{"compound": "ZrGeO4", "space_group": "Cmmm, no. 65", "method": "r2SCAN", "energy of formation [eV per atom]": -2.7}
{"compound": "MoN", "space_group": "P63/mmc", "system": "O substituting for N, 25% O", "method": "PBEsol", "lattice constant a [Å]": 2.815, "lattice constant c [Å]": 11.61, "mean distance from the doped site to its 6 nearest neighbours [Å]": 2.273, "change in volume per atom [%]": 1.489}
{"compound": "Ca2NH(10-10) slab", "space_group": "P-3m1, no. 164", "system": "t_film = 15.0 Å", "method": "HSE06@PBE", "theoretical band gap [eV]": 1.4}
{"compound": "In2Al2BAs5(010) slab", "space_group": "Cm, no. 8", "system": "t_film = 4.0 Å", "method": "PET-MAD-S 1.6+D3(BJ) (machine-learned potential)", "surface energy [J/m²]": 0.6}
{"compound": "LiIn2Ag", "space_group": "P4/mmm, no. 123", "method": "r2SCAN", "density [g/cm³]": 7.164, "mean distance to the nearest neighbour [Å]": 3.033, "mean distance from Ag to its 12 nearest neighbours [Å]": 3.045, "mean distance from In to its 12 nearest neighbours [Å]": 3.045}
{"compound": "α-cristobalite GeO2", "space_group": "P41212", "system": "N substituting for O, 1 in 16", "method": "PBEsol", "substitution energy [eV]": 4.7}
{"compound": "HfS2", "space_group": "I-42d", "system": "(110) surface, 5.8 Å film", "method": "PBEsol", "remark": "doubtful: it includes the strain energy of another functional's geometry", "surface energy [J/m²]": 0.0}
{"compound": "KYS2", "space_group": "R-3m", "lab value": "volume = 25.54 Å³/atom (293 K, diffraction)", "method": "r²SCAN+D3(BJ)", "volume [Å³ per atom]": 25}
{"compound": "ordered W0.25Mo0.75C", "space_group": "P6_3/mmc, no. 194", "system": "carbon-site chlorine (Cl_C) (next to 6 Mo), 1 out of 16", "method": "PBEsol", "density of states within about 0.4 eV of the Fermi level [states/eV per atom]": 0.301}
{"compound": "ordered Ga0.5Al0.5Sb0.75As0.25", "space_group": "P3m1, no. 156", "method": "PET-MAD-S 1.6 (machine-learned potential)", "elastic constant C44 [GPa]": 26.65, "highest zone-centre vibration of the computed cell [cm⁻¹]": 339.4}
{"compound": "rock salt EuO(110) slab", "system": "t_film = 3.5 Å", "method": "r2SCAN", "remark": "doubtful", "density of states within about 0.2 eV of the Fermi level [states/eV per atom]": 0.792, "spin polarisation near the Fermi level [%]": 99.26}
{"compound": "Al2PSb", "space_group": "R3m", "system": "(11-20) surface, 8.2 Å film", "method": "PET-MAD-S 1.6 (machine-learned potential)", "surface energy [J/m²]": 0.6}
{"compound": "Pt2Si(10-10) slab", "space_group": "P-62m, no. 189", "system": "t_film = 5.6 Å", "method": "r2SCAN", "mean distance to the nearest neighbour [Å]": 2.368, "distance between the film's outermost nuclei [Å]": 4.030, "shortest distance between two atoms [Å]": 2.344}
{"compound": "zinc-blende InAs", "space_group": "F-43m", "system": "P substituting for As, 1 in 16", "method": "PBEsol", "remark": "doubtful: it includes the strain energy of another functional's geometry", "substitution energy [eV]": 0.1}
{"compound": "Fe2CoPd", "space_group": "P4/mmm, no. 123", "method": "PBEsol", "elastic constant C11 [GPa]": 303.9, "elastic constant C12 [GPa]": 99.40, "elastic constant C13 [GPa]": 167.7, "elastic constant C33 [GPa]": 265.3, "elastic constant C44 [GPa]": 106.4}
{"compound": "ScSn3(0001) slab", "space_group": "P6_3/mmc, no. 194", "system": "t_film = 8.4 Å", "method": "r2SCAN", "work function [eV]": 3.9}